DFT results

Ti₂CuSb₃ (P4̄m2) by DFT (LDA) => mean atomic volume 18.9 Å^3/atom [expt.: volume 22.18 Å³/atom (diffraction)]
Au3Ag2Zn (Cmmm), -0.5% uniaxial strain along [100] by PET-MAD-S 1.6 (machine-learned potential) => mean atomic volume 17.0 Å^3/atom
AuScO2 (R-3m) by DFT-PBEsol => mean atomic volume 13.6 Å^3/atom
Ir3In4 (R-3m) by DFT (LDA) => mean atomic volume 18.0 Å^3/atom
Ru₂BaGe₂ (Fddd) by DFT (r2SCAN) => mean atomic volume 21.6 Å^3/atom
GaSF (P3m1), at 1 GPa by vdW-DF2 => mean atomic volume 20.4 Å^3/atom
AgZrGe₂ (P4/nmm) by PET-OMat-S (machine-learned potential) => mean atomic volume 18.4 Å^3/atom
CrInO₂ (C2/m) by DFT-PBEsol => mean atomic volume 12.4 Å^3/atom
WMg6 (Fm-3m) by MS-PBEl => mean atomic volume 22.1 Å^3/atom
cubic SrSnO3 (Pm-3m), +3% biaxial strain in the (111) plane by hybrid DFT (HSE06) => mean atomic volume 13.9 Å^3/atom [expt.: unstrained SrSnO3 (Pnma): volume 13.07 Å³/atom (diffraction)]
CdPb₅SeTe₅ (P3m1) by GFN1-xTB (tight binding) => mean atomic volume 29.3 Å^3/atom
ZnSn₂S₃ (I4/mmm) by rVV10 => mean atomic volume 23.8 Å^3/atom
AlV₂N (P6₃/mmc) by PET-OMat-S (machine-learned potential) => mean atomic volume 11.8 Å^3/atom
ZrPt3 (I4/mmm) by optB88-vdW => mean atomic volume 16.8 Å^3/atom [expt.: ZrPt3 (Pm-3m): volume 15.88 Å³/atom (diffraction)]
GeSb2Te4 (R3m), +1.2% uniaxial strain along [11-20] by r2SCAN+rVV10 => mean atomic volume 31.8 Å^3/atom
MoZrTi₂Se₈ (C2/m) by r2SCAN+rVV10 => mean atomic volume 22.8 Å^3/atom
TeP2O6F2 (P-3), +1% biaxial strain in the (0001) plane by rev-vdW-DF2 => mean atomic volume 14.5 Å^3/atom
Ni₄Fe₅Si₃ (Imm2), ordering with Imm2 symmetry, 50% of pairs unlike by DFT-PBEsol => mean atomic volume 10.6 Å^3/atom
CoRhIrV (Pmmm) by r2SCAN+rVV10 => mean atomic volume 12.6 Å^3/atom
Na2AlH5 (P4/mmm), +3.6% biaxial strain in the (110) plane by r2SCAN+rVV10 => mean atomic volume 12.2 Å^3/atom
In₃Au₃Ni₃Cu (P3m1) by SevenNet-l3i5 (machine-learned potential) => mean atomic volume 17.5 Å^3/atom
Pt₄Zr₃P₄ (I4̄2m) by PET-OMat-S (machine-learned potential) => mean atomic volume 19.5 Å^3/atom
hexagonal NiMnSi by MACE-MPA-0 (machine-learned potential) => mean atomic volume 11.5 Å^3/atom
TaNTe (P4/nmm) by r2SCAN+D3(BJ) => mean atomic volume 18.6 Å^3/atom
GaRhV₆ (Pm3̄), under biaxial strain of -0.75% in the (110) plane by DFT (r2SCAN) => mean atomic volume 13.3 Å^3/atom
Zn2OSe (P4/nmm) by SevenNet-l3i5 (machine-learned potential) => mean atomic volume 15.4 Å^3/atom
BiLuO₃ (R3c) by hybrid DFT (HSE06) => mean atomic volume 15.7 Å^3/atom
AsS (P-3m1) by rev-vdW-DF2 => mean atomic volume 20.7 Å^3/atom [expt.: AsS (P21/c): volume 24.97 Å³/atom (293 K, diffraction)]
Sr2GeS4 (P21/m) by MACE-MPA-0 (machine-learned potential) => mean atomic volume 26.1 Å^3/atom
paraelectric LiNbO3 (R-3c) by hybrid DFT (HSE06) => mean atomic volume 10.5 Å^3/atom [expt.: volume 10.29 Å³/atom (diffraction)]
BiLa₂As (P4/mmm), under an applied pressure of 1 GPa by DFT (r2SCAN) => mean atomic volume 32.9 Å^3/atom
In₆Hf₁₀N (P3̄1m) by DFT-PBEsol => mean atomic volume 20.0 Å^3/atom